Simulation summary

In2MnZnF6 (Fm-3m) by DFT (PBEsol) (remark: without LO-TO splitting) -> highest-frequency Γ mode without LO–TO splitting 455 cm-1
FeB-type MnB (Pnma) by SevenNet-0 (machine-learned potential) (remark: without LO-TO splitting) -> highest-frequency Γ mode without LO–TO splitting 730 cm-1
Sb2Ge2O7 (C2/m), at 12 GPa by DFT (PBEsol) (remark: without LO-TO splitting) -> highest-frequency Γ mode without LO–TO splitting 874 cm-1
PtAu2Al (I-4m2) by vdW-DF-C09 (remark: without LO-TO splitting) -> highest-frequency Γ mode without LO–TO splitting 214 cm-1
Zn5S2SeTe2 (R3m) by Stillinger-Weber (force field) (remark: without LO-TO splitting) -> highest-frequency Γ mode without LO–TO splitting 440 cm-1
tetragonal Zr4IrGa (I422) by PET-OMat-S (machine-learned potential) (remark: without LO-TO splitting) -> highest-frequency Γ mode without LO–TO splitting 232 cm-1
orthorhombic AgCu2AsO4 (Pmn2_1) by DFT (PBEsol) (remark: without LO-TO splitting) -> highest-frequency Γ mode without LO–TO splitting 762 cm-1
orthorhombic Ga4NAs3 (Amm2) by GFN1-xTB (tight binding) (remark: without LO-TO splitting) -> highest-frequency Γ mode without LO–TO splitting 320 cm-1
trigonal Ga6PAs2Sb3 (P3m1) by r2SCAN meta-GGA (remark: without LO-TO splitting) -> highest-frequency Γ mode without LO–TO splitting 352 cm-1
Ga4C3 (R-3m), on the lattice of Al4C3 by MACE-MPA-0 (machine-learned potential) (remark: without LO-TO splitting) -> highest-frequency Γ mode without LO–TO splitting 636 cm-1
cubic TaRuAs (F-43m) by PET-OMat-S (machine-learned potential) (remark: without LO-TO splitting) -> highest-frequency Γ mode without LO–TO splitting 222 cm-1
α-FeSi2, -2.4% (001) biaxial strain, out-of-plane dimension fixed by HSE06 hybrid DFT (remark: without LO-TO splitting) -> highest-frequency Γ mode without LO–TO splitting 601 cm-1
cubic Fr2LuInI6 (Fm-3m) by PET-MAD-S 1.6 (machine-learned potential) (remark: without LO-TO splitting) -> highest-frequency Γ mode without LO–TO splitting 124 cm-1
hexagonal ScInSe2 (P6_3/mmc), lattice parameters set to ScInS2 values by HSE06 hybrid DFT (remark: without LO-TO splitting) -> highest-frequency Γ mode without LO–TO splitting 332 cm-1
tetragonal ZrMoN (P4/nmm), at 4 gigapascals by MACE-MPA-0 (machine-learned potential) (remark: without LO-TO splitting) -> highest-frequency Γ mode without LO–TO splitting 560 cm-1
CsRbV2N4 (F-43m), -1% uniaxial strain along [110] by r2SCAN meta-GGA (remark: without LO-TO splitting) -> highest-frequency Γ mode without LO–TO splitting 1067 cm-1
trigonal Sn3Se4Te2 (P3m1), at 3 gigapascals by rVV10 (remark: doubtful: it relaxed to a cell whose proportions differ from the given one's by over 8%; without LO-TO splitting) -> highest-frequency Γ mode without LO–TO splitting 185 cm-1
tetragonal PbGeP2 (I-42d), lattice parameters set to CdGeP2 values by DFT (PBEsol) (remark: without LO-TO splitting) -> highest-frequency Γ mode without LO–TO splitting 435 cm-1
zinc blende SiGe (F-43m), +2.4% (110) biaxial strain, out-of-plane dimension fixed by Tersoff (force field) (remark: without LO-TO splitting) -> highest-frequency Γ mode without LO–TO splitting 427 cm-1 [lab value: Si0.5Ge0.5 (diamond-type random alloy, Fd-3m): highest zone-centre phonon 490 cm⁻¹ (film, 300 K, Raman scattering)]
tetragonal Au2NiSn (P4/mmm) by DFT (PBEsol) (remark: without LO-TO splitting) -> highest-frequency Γ mode without LO–TO splitting 162 cm-1
monoclinic PNO (Cc), +3% equibiaxial strain in (001) by DFT (PBEsol) (remark: without LO-TO splitting) -> highest-frequency Γ mode without LO–TO splitting 1292 cm-1
rhombohedral Sc4InAl3N8 (R3m) by DFT (PBEsol) (remark: without LO-TO splitting) -> highest-frequency Γ mode without LO–TO splitting 718 cm-1
rhombohedral MgZn4S4Se (R3m), +3% equibiaxial strain in (0001) by r2SCAN meta-GGA (remark: without LO-TO splitting) -> highest-frequency Γ mode without LO–TO splitting 378 cm-1
rhombohedral Ir3Au (R-3m), -1% equibiaxial strain in (0001) by r2SCAN meta-GGA (remark: without LO-TO splitting) -> highest-frequency Γ mode without LO–TO splitting 202 cm-1